When BeO (beryllia) (Pnma, No. 62) is calculated with r2SCAN, the formation energy per atom is -2.9 eV per atom. In the lab, BeO (P63mc) shows a formation enthalpy of -609.4 kJ/mol (298 K, Kubaschewski thermochemical tables).

We ran r2SCAN on Sn₂MnHf (Pbam, No. 55) and found that its formation energy per atom is -0.2 eV per atom.

We ran LAK on AlP (aluminium phosphide) (Pbam, No. 55) and found that its formation energy per atom is -0.7 eV per atom. Measurements on AlP (F-43m) find a formation enthalpy of -39.8 kcal/mol (298 K).

When NbTeF2 (P6/mmm) is calculated with r2SCAN+rVV10, the formation energy per atom is -2.2 eV per atom.

We ran r2SCAN on Al₃MnGe (Pmm2, No. 25) and found that its formation energy per atom is -0.1 eV per atom.

We ran r2SCAN+U on HfNi₂O₅ (R3̄m, No. 166) and found that its formation energy per atom is -1.7 eV per atom.

When L10 GaTi is calculated with r2SCAN, the formation energy per atom is -0.5 eV per atom.

When Ta₅ZrC₂ (P4/mmm, No. 123) is calculated with r2SCAN, the formation energy per atom is -0.4 eV per atom.

When CuNi₃Co₃ (Pmma, No. 51) is calculated with r2SCAN, the formation energy per atom is 0.0 eV per atom.

We ran r2SCAN+rVV10 on Hf₂CoSe₆ (P3̄m1, No. 164) and found that its formation energy per atom is -1.1 eV per atom.

When Cr₂SiSe₅ (P2₁/m, No. 11) is calculated with r2SCAN+rVV10, the formation energy per atom is -0.7 eV per atom.

We ran r2SCAN on WSc₂N₄ (P2₁/c, No. 14) and found that its formation energy per atom is -1.4 eV per atom.

We ran r2SCAN+U on NiMgLa₂O₅ (C2/c, No. 15) and found that its formation energy per atom is -3.0 eV per atom.

We ran r2SCAN on VSrO₃ (P6₃/mmc, No. 194) and found that its formation energy per atom is -3.0 eV per atom.

When Au₂Sr₃O₄ (P2₁/c, No. 14) is calculated with r2SCAN, the formation energy per atom is -2.1 eV per atom.

When LaCu3O2(CO3) (Pcca) is calculated with r2SCAN+rVV10, the formation energy per atom is -1.6 eV per atom.

We ran r2SCAN on CoFe₃ (R3̄m, No. 166) and found that its formation energy per atom is -0.1 eV per atom.

We ran r2SCAN+U+rVV10 on V₂OCl₄ (P1̄, No. 2) and found that its formation energy per atom is -1.7 eV per atom.

We ran r2SCAN+rVV10 on Zr₃CsF₁₃ (P3̄m1, No. 164) and found that its formation energy per atom is -4.0 eV per atom.

When AlBe₂O₂N (P6₃mc, No. 186) is calculated with r2SCAN, the formation energy per atom is -2.4 eV per atom.

We ran HSE06 on CoNiO₃ (R3, No. 146) and found that its formation energy per atom is -1.1 eV per atom.

We ran r2SCAN+rVV10 on InSc₃Se₆ (P3m1, No. 156) and found that its formation energy per atom is -1.6 eV per atom.

We ran r2SCAN on TaOs₃O₈ (Immm, No. 71) and found that its formation energy per atom is -1.5 eV per atom.

When WPtSe₃ (R3̄m, No. 166) is calculated with r2SCAN+rVV10, the formation energy per atom is -0.4 eV per atom.

We ran r2SCAN on AlAgSr (C2/m, No. 12) and found that its formation energy per atom is -0.3 eV per atom.

When Ni₃Ba₆O₁₁ (Immm, No. 71) is calculated with r2SCAN, the formation energy per atom is -2.2 eV per atom.

When Fe₂TbSiC (C2/c, No. 15) is calculated with r2SCAN, the formation energy per atom is -0.4 eV per atom.

When TaKS₄ (P1, No. 1) is calculated with HSE06, the formation energy per atom is -1.0 eV per atom.

We ran r2SCAN+rVV10 on NiZn₃Te₅ (P3m1, No. 156) and found that its formation energy per atom is -0.3 eV per atom.

We ran r2SCAN+rVV10 on NaMnAs (P4/nmm) and found that its formation energy per atom is -0.7 eV per atom.

We ran r2SCAN+rVV10 on Fe2Au5As3 (Cmc21) and found that its formation energy per atom is 0.1 eV per atom.

We ran r2SCAN on CuV (P4/mmm, No. 123) and found that its formation energy per atom is 0.0 eV per atom.